Calculations on monoclinic In₃GaN₄ (Pm) with GFN1-xTB (tight binding) yield a cell volume per atom of 16.1 Å³/atom.
Calculations on antifluorite magnesium germanide with DFT (PBEsol) yield a cell volume per atom of 21.5 Å³/atom.
Calculations on monoclinic NbSSe (Cm) with PBE+D3(BJ) yield a cell volume per atom of 20.0 Å³/atom.
Calculations on trigonal LaTiTaO₆ (P312) with MACE-MPA-0 (machine-learned potential) yield a cell volume per atom of 13.8 Å³/atom.
Calculations on rhombohedral ScInO₃ (R3c) with DFT (r2SCAN) yield a cell volume per atom of 12.2 Å³/atom.
With GFN1-xTB (tight binding), we obtain for tetragonal dititanium carbide (I4₁/amd) a cell volume per atom of 12.8 Å³/atom.
In the lab, Bi2Se3 (R-3m) shows a volume of 28.38 Å³/atom (diffraction). Calculations on rhombohedral Bi2Se3 (R-3m) with MACE-MPA-0+D3(BJ) (machine-learned potential) yield a cell volume per atom of 28.3 Å³/atom.
Calculations on monoclinic Sc₂GeSiO₇ (Cm) with SevenNet-0 (machine-learned potential) yield a cell volume per atom of 12.3 Å³/atom.
Calculations on orthorhombic FePCl (Pmn2₁) with DFT (PBE) yield a cell volume per atom of 15.5 Å³/atom.
Calculations on tetragonal TiSnO₄ (I4̄m2) with DFT (LDA) yield a cell volume per atom of 12.4 Å³/atom.
With PET-OMAD-S (machine-learned potential), we obtain for rhombohedral Cd₂SSe (R3̄m) a cell volume per atom of 21.0 Å³/atom.
Calculations on beta-germanium nitride with MACE-MPA-0 (machine-learned potential) yield a cell volume per atom of 12.7 Å³/atom.